Lattice constant a, by material and method

Mg2OsH6 (Fm-3m): calculated: DFT-PBEsol 6.613 Å; DFT-r2SCAN 6.633 Å | measured: 6.683 Å (K2PtCl6 type, powder, X-ray and neutron diffraction)
rhombohedral GdOF: calculated: DFT-PBEsol 3.835 Å | measured: 3.868 Å (powder X-ray diffraction); 3.869 Å (rhombohedral, hexagonal axes); 3.865 Å (powder, X-ray diffraction)
K3B6O10Br (R3m): calculated: DFT-PBEsol 10.11 Å; DFT-PBE 10.2 Å; DFT-HSE06 10.11 Å; DFT (LDA) 9.977 Å; DFT-r2SCAN 10.11 Å | measured: 10.115 Å (293 K, diffraction); 10.125 Å (296 K, diffraction)
NiTi (P-3): calculated: DFT-r2SCAN 7.212 Å | measured: 7.341 Å (diffraction)
USi3 (Pm-3m): calculated: DFT-HSE06 4.019 Å; DFT-r2SCAN 4.007 Å; DFT (LDA) 3.966 Å; r2SCAN-L 4.028 Å; DFT-PBEsol 3.985 Å | measured: 4.03 Å (cubic, X-ray diffraction)
Na3Sn2ClF6 (R-3c): calculated: PBE0 5.776 Å; DFT-r2SCAN 5.722 Å; DFT-HSE06 5.781 Å; DFT (LDA) 5.551 Å; DFT-PBEsol 5.716 Å | measured: 5.741 Å (296 K, X-ray diffraction)
Cs3Sb2Br9 (P-3m1): calculated: PBE0 8.11 Å; DFT-PBE 8.149 Å; DFT (LDA) 7.618 Å; r2SCAN0 7.974 Å; DFT-PBEsol 7.845 Å | measured: 7.902 Å (layered vacancy-ordered perovskite, 300 K, powder XRD); 7.93 Å (diffraction); 7.896 Å (trigonal layered halide perovskite, synchrotron powder XRD)
SrCd2Ge2 (I4/mmm): calculated: DFT-PBEsol 4.459 Å; DFT-r2SCAN 4.542 Å | measured: 4.56 Å (diffraction)